DFT results

With r2SCAN, we obtain for intermetallic HfTiRuCo (space group #99) a cell volume per atom of 14.9 Å³ per atom.

With r²SCAN+D3(BJ), we obtain for carbon ditelluride (CTe2) (space group #60) (-1.6% isotropic strain within the (001) plane) a cell volume per atom of 34.2 Å³ per atom.

With r2SCAN, we obtain for D019 Ti3In (-0.5% strain applied along the [1-100] axis) a cell volume per atom of 18.0 Å³ per atom.

Calculations on Y2TeO6 (space group I-42m) with r2SCAN yield a cell volume per atom of 14.3 Å³ per atom. Experimentally, Y2TeO6 (P212121) has a volume of 13.08 Å³/atom (293 K, diffraction).

With HSE06, we obtain for intermetallic PdMn (space group #123) (remark: doubtful: it relaxed to a cell whose proportions differ from the given one's by over 8%) a cell volume per atom of 15.5 Å³ per atom. As measured, it has a volume of 14.84 Å³/atom (diffraction).

Calculations on intermetallic Ba5Pt2Sn (space group #140) with r2SCAN yield a cell volume per atom of 37.1 Å³ per atom.

Calculations on In4BAs3Sb2 (space group Cm) (+2% biaxial strain in the (001) plane) with PBEsol yield a cell volume per atom of 27.6 Å³ per atom.

Calculations on Hg3Be5S7Se (space group #156) (+1.6% isotropic strain within the (10-10) plane) with r2SCAN yield a cell volume per atom of 19.0 Å³ per atom.

Calculations on PtNi2CuAl4 (space group P4mm) with MACE-MPA-0 (machine-learned potential) yield a cell volume per atom of 12.9 Å³ per atom.

With r2SCAN, we obtain for Na2MgHgF6 (space group R3) a cell volume per atom of 13.4 Å³ per atom.

With HSE06, we obtain for L21 Ni2CuSn (+1% strain applied along the [110] axis) a cell volume per atom of 13.0 Å³ per atom. As measured, unstrained Ni2CuSn (Fm-3m) has a volume of 13.05 Å³/atom (diffraction).

With EAM (force field), we obtain for intermetallic Mo3Co4Ni5 (space group #123) (-0.75% strain applied along the [110] axis) a cell volume per atom of 12.0 Å³ per atom.

Calculations on CdSiN2 (space group #122) (+1.2% isotropic strain within the (001) plane) with PET-MAD-S 1.6 (machine-learned potential) yield a cell volume per atom of 11.8 Å³ per atom.

Calculations on ordered CrSeCl0.5I0.5 (space group #25) (+1% isotropic strain within the (001) plane) with rev-vdW-DF2 yield a cell volume per atom of 24.4 Å³ per atom.

With r2SCAN, we obtain for intermetallic Y2Ir6Al (space group #12) a cell volume per atom of 17.5 Å³ per atom.

With optPBE-vdW, we obtain for AlNbO4 (space group P21212) a cell volume per atom of 10.4 Å³ per atom.

Calculations on CsNaPdSi2 (space group P-6m2) with HSE12 yield a cell volume per atom of 37.3 Å³ per atom.

With PBEsol, we obtain for ordered PbS0.25Se0.25Te0.5 (space group #99) a cell volume per atom of 30.4 Å³ per atom.

With PET-OMat-S (machine-learned potential), we obtain for intermetallic CoNi2Zn (space group #123) a cell volume per atom of 11.4 Å³ per atom.

Calculations on ordered ScNbFeSi0.5Ge1.5 (space group #8) (-0.75% isotropic strain within the (100) plane) with HSE06 yield a cell volume per atom of 15.5 Å³ per atom.

With SCAN, we obtain for ScZrNO2 (space group #74) a cell volume per atom of 12.4 Å³ per atom.

With PBEsol, we obtain for aluminum monotelluride (AlTe) (space group #225) a cell volume per atom of 24.2 Å³ per atom.

Calculations on intermetallic W2Pd3Pt3 (space group #21) with PET-OMat-S (machine-learned potential) yield a cell volume per atom of 15.3 Å³ per atom.

With PBEsol, we obtain for ordered Mo3Sn0.5Ge0.5 (space group #123) a cell volume per atom of 15.6 Å³ per atom.

With r2SCAN, we obtain for cobalt titanium silicide (Co6TiSi4) (space group #187) (P = 2 GPa) a cell volume per atom of 11.3 Å³ per atom.

Calculations on Pb3S2Te (space group C2/m) (C2/m order) with r2SCAN yield a cell volume per atom of 29.3 Å³ per atom.

With MACE-MPA-0 (machine-learned potential), we obtain for intermetallic Co4NiPt4Cu (space group #8) (P = 6 GPa) a cell volume per atom of 12.9 Å³ per atom.

With SCAN+rVV10, we obtain for ordered AgBSTe0.5Se0.5 (space group #5) a cell volume per atom of 18.1 Å³ per atom.

With PBEsol, we obtain for cesium cadmium cobalt hydride (CsCdCoH6) (space group #149) a cell volume per atom of 13.2 Å³ per atom.

Calculations on Si3GeSn2 (space group #156) with r2SCAN yield a cell volume per atom of 25.0 Å³ per atom.

With r2SCAN, we obtain for intermetallic Sc2OsAu (space group #123) a cell volume per atom of 17.9 Å³ per atom.

Calculations on In2GaPAs2 (space group #119) with PBEsol yield a cell volume per atom of 25.4 Å³ per atom.